C5H5BO4 (space group P21/c), +2.4% biaxial strain in the (001) plane by r²SCAN+D3(BJ)-ATM -> volume 9.9 Å³ per atom [experiment: unstrained C5H5BO4 (P21/c): volume = 10.04 Å³/atom (100 K, diffraction)]
Ba2LaRuO6 (space group R-3), uniaxial strain ∥ [1-100]: +1.6%, transverse dimensions constant by HSE06 -> computed band gap 2.23 eV
Hf4Pd5In (space group P4/mmm) by r²SCAN-L -> density of states within about 0.2 eV of the Fermi level 0.770 states/eV per atom
Hf3Ta2RuN6 (space group P3m1) by r2SCAN -> formation energy -1.21 eV per atom
ScTiCu4Ga2 (space group P4/mmm) by LDA (VWN) -> density of states within about 0.2 eV of the Fermi level 0.738 states/eV per atom
BaPdSi (space group P213) by r2SCAN -> lattice constant a 6.703 Å, density 5.995 g/cm³, mean distance to the nearest neighbour 2.642 Å [experiment: a = 6.662 Å]
CuAlTe2 (space group Pmn21) by HSE06 -> density 5.148 g/cm³, mean distance to the nearest neighbour 2.574 Å [experiment: CuAlTe2 (chalcopyrite, I-42d): density = 5.5 g/cm³]
Ta2NbN3 (space group P-6) by PET-OMat-S (machine-learned potential) (remark: without LO-TO splitting) -> highest zone-center phonon frequency 650 cm⁻¹
Nb3Mo13 (space group Amm2), pressurized to 20 GPa by PET-OMAD-S (machine-learned potential) -> volume 14.6 Å³ per atom
Pd6NiGa (space group P4/mmm) by r2SCAN -> volume 14.3 Å³ per atom
Hf5TaVC3 (space group P3m1), at 4.5 GPa by PBEsol -> density of states within about 0.2 eV of the Fermi level 0.562 states/eV per atom, spin polarisation near the Fermi level -0.74 %, largest spin moment on one atom 0.859 μB
LaZnSi (space group P-6m2) by LDA -> density of states within about 0.2 eV of the Fermi level 0.866 states/eV per atom, mean Fermi velocity 3.074 10⁵ m/s, shear modulus (Hill average) 63.86 GPa, Young's modulus (Hill average) 153.4 GPa, elastic constant C11 183.8 GPa, elastic constant C12 46.30 GPa